First-principles data

r²SCAN run on zinc-blende GaSb (remark: doubtful: the gap is so narrow that the bands may be crossed or inverted) finished: calculated energy band gap = 0.1 eV [observed: band gap 0.67 eV]
PBE run on Ga₅InN₅Sb in P3m1 finished: calculated energy band gap = 0.0 eV
HSE06@PBE run on Zn2HfGeO6 in R3, at 4 GPa finished: calculated energy band gap = 5.1 eV
r²SCAN run on Sn₃HfO₈ in I4̄2m finished: calculated energy band gap = 2.5 eV